Task: estimate the HSE06 result for HgAlPSe (space group R3m).
Answer: calculated band-gap energy 1.38 eV

Q: What does HISS give for Hg2OS (space group Cm)?
A: The calculated band-gap energy is 0.21 eV.

Q: What does HSE06 give for cubic SrCl2?
A: The calculated band-gap energy is 6.61 eV.
When it is measured, the band gap is 7.5 eV.

Q: What does HSE06 give for HgGaAlSe4 (space group I-4)?
A: The calculated band-gap energy is 2.25 eV.

Q: What does PBEsol+U give for InMnGaF6 (space group P312) (-3% biaxial strain in the (0001) plane)?
A: The calculated band-gap energy is 3.32 eV.

Q: What does DD-RSH-CAM give for BaHfSiO5 (space group C2/c)?
A: The calculated band-gap energy is 7.83 eV.

Q: What does r2SCAN give for BeCdGe2P4 (space group I-4)?
A: The calculated band-gap energy is 1.25 eV.

Task: estimate the HSE06 result for B2 TiCo (space group Pm-3m) (+2% biaxial strain in the (110) plane) (remark: doubtful).
Answer: calculated band-gap energy 0.00 eV
Experiment gives unstrained TiCo (Pm-3m) a band gap of 0 eV (a metal, no gap).

Task: estimate the HSE06 result for Fe6BGe2 (space group P-62m).
Answer: calculated band-gap energy 0.00 eV

Q: What does r2SCAN give for Hf2NbC3 (space group P-3m1) (-0.8% uniaxial strain along [0001])?
A: The calculated band-gap energy is 0.00 eV.

Task: estimate the r2SCAN+rVV10 result for Ga2AsSb (space group P3m1) (at 4 GPa).
Answer: calculated band-gap energy 0.00 eV
Experimentally, GaAs0.5Sb0.5 (alloy, F-43m) at ambient pressure has a band gap of 0.81 eV.

Task: estimate the HSE06 result for BaWSe4 (space group I41/amd) (+1% biaxial strain in the (001) plane).
Answer: calculated band-gap energy 1.71 eV

Q: What does HSE06 give for Ca2Ag3AuIn2 (space group P-4m2)?
A: The calculated band-gap energy is 0.00 eV.

Q: What does HSE06+D3(BJ) give for Ta2NbTiS8 (space group Pmm2) (remark: doubtful: the cell isn't fully relaxed)?
A: The calculated band-gap energy is 0.00 eV.

Task: estimate the HSE06 result for MnNiCu (space group I4mm).
Answer: calculated band-gap energy 0.00 eV

Task: estimate the optB86b-vdW result for In2O (space group P63mc) (on the lattice of Sc2O).
Answer: calculated band-gap energy 0.00 eV

Q: What does r2SCANh give for Cs2PdF6 (space group P-3m1) (at 10 GPa)?
A: The calculated band-gap energy is 3.78 eV.

Task: estimate the PBEsol result for SrZrN2 (space group R-3m) (+3.6% biaxial strain in the (0001) plane).
Answer: calculated band-gap energy 0.35 eV

Task: estimate the PBEsol result for Ti2CrMo3 (space group R-3m).
Answer: calculated band-gap energy 0.00 eV

Task: estimate the GAM result for Li2TlBiO4 (space group I-42m) (remark: doubtful: it relaxed to a cell whose proportions differ from the given one's by over 8%).
Answer: calculated band-gap energy 1.16 eV

Q: What does HSE06 give for AlSiCN (space group P3m1) (-2.4% biaxial strain in the (0001) plane)?
A: The calculated band-gap energy is 4.16 eV.

Task: estimate the r2SCAN result for MgZn3O4 (space group Cmmm) (-1.2% uniaxial strain along [100]).
Answer: calculated band-gap energy 2.04 eV
In the lab, Mg0.25Zn0.75O (alloy, wurtzite, P63mc) shows a band gap of 3.8 eV (film, 300 K, optical absorption).

Task: estimate the HSE06 result for La2Ni2GaAs (space group P-6m2).
Answer: calculated band-gap energy 0.00 eV

Task: estimate the HSE06 result for epsilon1-Cu3Ge (+1.5% biaxial strain in the (001) plane, other dimensions held).
Answer: calculated band-gap energy 0.00 eV

Task: estimate the PBEsol result for Sr2AlNbO6 (space group Fm-3m) (+3% uniaxial strain along [111]).
Answer: calculated band-gap energy 2.94 eV

Task: estimate the AM05 result for BeGeN2 (space group I-42d).
Answer: calculated band-gap energy 3.11 eV
When BeGeN2 (Pmc21) is measured, the band gap is 4.9 eV (powder, diffuse reflectance).

Q: What does r2SCAN+rVV10 give for W3MoS4O4 (space group Pm)?
A: The calculated band-gap energy is 0.80 eV.

Q: What does GW (G₀W₀@r2SCAN) give for Rb2NaInI2Cl2 (space group P2/m)?
A: The calculated band-gap energy is 5.29 eV.

Task: estimate the HSE06 result for CaV2O5 (space group Pmmn).
Answer: calculated band-gap energy 3.25 eV

Q: What does GW (G₀W₀@r2SCAN) give for stannite Ag2ZnSnS4 (+1% biaxial strain in the (001) plane)?
A: The calculated band-gap energy is 1.31 eV.

Q: What does OFR2 give for MgSc3Ru2 (space group P4/mmm)?
A: The calculated band-gap energy is 0.00 eV.

Q: What does r2SCAN+rVV10 give for ScRuCo2C (space group P4/mmm)?
A: The calculated band-gap energy is 0.00 eV.